Calculated properties

We ran HSE06 hybrid DFT on monoclinic USrBa₂O₆ in P2₁/c and found that its calculated minimum vertical gap between the valence and conduction bands is 4.28 eV and its density is 6.68 g/cm^3.
We ran HSE06 hybrid DFT on NaLaMgTeO6 in P21 and found that its calculated minimum vertical gap between the valence and conduction bands is 4.74 eV and its calculated Eg (with SOC) is 4.75 eV.
We ran HSE06 hybrid DFT on CaHf3O7 in R-3m and found that its calculated minimum vertical gap between the valence and conduction bands is 4.77 eV and its calculated Eg (with SOC) is 4.74 eV.
We ran HSE06 hybrid DFT on tetragonal In₂Se₂S in I4₁/amd and found that its calculated minimum vertical gap between the valence and conduction bands is 1.48 eV.
We ran HSE06 hybrid DFT on monoclinic LiGeTaO₅ in P2₁/c and found that its calculated minimum vertical gap between the valence and conduction bands is 5.56 eV.
We ran HSE06 hybrid DFT on α′-gallium sesquisulfide in Cc and found that its calculated minimum vertical gap between the valence and conduction bands is 2.94 eV. As measured, Ga2S3 (Cc) has a band gap of 3.2 eV.
We ran HSE06 hybrid DFT on monoclinic CaAlSiN₃ (CASN) in Cc and found that its calculated minimum vertical gap between the valence and conduction bands is 4.77 eV, its density is 3.25 g/cm^3 and its formation energy with respect to competing phases is -18 meV per atom. In experiments on CaAlSiN3 (Cmc21), the density is 3.26 g/cm³ (Eu2+-activated phosphor). In experiments on CaAlSiN3 (orthorhombic, Cmc21), the band gap is 4.91 eV.
We ran HSE06 hybrid DFT on Li3InGa2O6 in C2/m and found that its calculated minimum vertical gap between the valence and conduction bands is 5.26 eV and its calculated Eg (with SOC) is 5.11 eV.
We ran HSE06 hybrid DFT on CdSiO3 in P-1 and found that its calculated minimum vertical gap between the valence and conduction bands is 4.49 eV. In experiments on CdSiO3 (P21/c), the band gap is 5.1 eV (powder, 10 K, synchrotron UV-VUV luminescence excitation edge).
We ran HSE06 hybrid DFT on tetragonal SnSe₂ (tin(IV) selenide) in P4₂/nmc and found that its calculated minimum vertical gap between the valence and conduction bands is 1.14 eV and its calculated Eg (with SOC) is 1.03 eV. In the lab, SnSe2 (P-3m1) shows a smallest direct gap of 1.62 eV (optical measurement) and a band gap of 1.03 eV (n-type).
When monoclinic InScAuAgO₄ in P2₁/m is calculated with HSE06 hybrid DFT, the calculated minimum vertical gap between the valence and conduction bands is 2.17 eV, the calculated Eg (with SOC) is 1.73 eV, the density is 7.67 g/cm^3 and the formation energy with respect to competing phases is 0 meV per atom.
We ran HSE06 hybrid DFT on monoclinic Ga₂NH₂F₅ in C2 and found that its calculated minimum vertical gap between the valence and conduction bands is 5.86 eV and its calculated Eg (with SOC) is 5.86 eV.
We ran r²SCANh on orthorhombic RbOCN (rubidium cyanate) in Ima2 and found that its calculated minimum vertical gap between the valence and conduction bands is 6.09 eV, its density is 2.92 g/cm^3 and its formation energy with respect to competing phases is 38 meV per atom.
We ran HSE06 hybrid DFT on La2B4O9 in P-1 and found that its calculated minimum vertical gap between the valence and conduction bands is 6.97 eV.
We ran r2SCAN meta-GGA on NaBaBiWO6 in P21/m and found that its calculated minimum vertical gap between the valence and conduction bands is 3.38 eV.
When AgS in Pnnm is calculated with HSE06 hybrid DFT, the calculated minimum vertical gap between the valence and conduction bands is 1.69 eV and the calculated Eg (with SOC) is 1.39 eV.
We ran HSE06 hybrid DFT on monoclinic SnMgCuNaS₄ in Pc and found that its calculated minimum vertical gap between the valence and conduction bands is 2.48 eV and its density is 3.16 g/cm^3.
When B1 calcium sulphide is calculated with r2SCAN meta-GGA, the calculated minimum vertical gap between the valence and conduction bands is 3.63 eV. When it is measured, the smallest direct gap is 5.34 eV (NaCl type, single crystal, 2 K, direct gap at X point).
We ran HSE06 hybrid DFT on orthorhombic Re₂O₇ (rhenium heptoxide) in P2₁2₁2₁ and found that its calculated minimum vertical gap between the valence and conduction bands is 4.27 eV.
We ran HSE06 hybrid DFT on LuAcS3 in Pnma and found that its calculated minimum vertical gap between the valence and conduction bands is 3.51 eV and its calculated Eg (with SOC) is 3.45 eV.
When monoclinic HfAl₆Sc₃YLa₅O₂₃N in C2 is calculated with HSE06 hybrid DFT, the calculated minimum vertical gap between the valence and conduction bands is 3.96 eV, the calculated Eg (with SOC) is 3.93 eV, the density is 5.36 g/cm^3 and the formation energy with respect to competing phases is 26 meV per atom.
We ran HSE06 hybrid DFT on MgWN2 in P-6m2 and found that its calculated minimum vertical gap between the valence and conduction bands is 2.55 eV and its calculated Eg (with SOC) is 1.03 eV.
When orthorhombic FeBeZnRb₂Te₄ in I222 is calculated with HSE06 hybrid DFT, the calculated minimum vertical gap between the valence and conduction bands is 2.62 eV.
When monoclinic Al₄LiFrSb₂Te₄ in C2 is calculated with HSE06 hybrid DFT, the calculated minimum vertical gap between the valence and conduction bands is 2.12 eV and the calculated Eg (with SOC) is 1.88 eV.
When Sr2TaN3 in Cmc21 is calculated with r2SCAN meta-GGA, the calculated minimum vertical gap between the valence and conduction bands is 2.84 eV.
When cubic NiPrSb in F4̄3m is calculated with HSE06 hybrid DFT (remark: 4f levels left out), the calculated minimum vertical gap between the valence and conduction bands is 1.55 eV and the calculated Eg (with SOC) is 0.53 eV.
When monoclinic Zr₂PbO₆ in P2₁/c is calculated with HSE06 hybrid DFT, the calculated minimum vertical gap between the valence and conduction bands is 2.22 eV.
We ran r²SCAN+U on Ca2Mo3O8 in P-1 and found that its calculated minimum vertical gap between the valence and conduction bands is 1.62 eV.
When triclinic Ba₂Sc₂B₄O₁₁ in P1̄ is calculated with PBE0, the calculated minimum vertical gap between the valence and conduction bands is 7.07 eV, the density is 4.10 g/cm^3 and the formation energy with respect to competing phases is 5 meV per atom.
We ran HSE06 hybrid DFT on rhombohedral ZnSnB₂O₆ in R3̄ and found that its calculated minimum vertical gap between the valence and conduction bands is 5.58 eV, its density is 5.18 g/cm^3 and its formation energy with respect to competing phases is 32 meV per atom.
We ran HSE06 hybrid DFT on LaYO3 in Pnma and found that its calculated minimum vertical gap between the valence and conduction bands is 3.92 eV, its calculated Eg (with SOC) is 3.91 eV, its density is 6.46 g/cm^3 and its formation energy with respect to competing phases is 115 meV per atom.
We ran HSE06 hybrid DFT on hexagonal ReBaO₃ in P6₃/mmc and found that its calculated minimum vertical gap between the valence and conduction bands is 2.50 eV and its calculated Eg (with SOC) is 2.17 eV.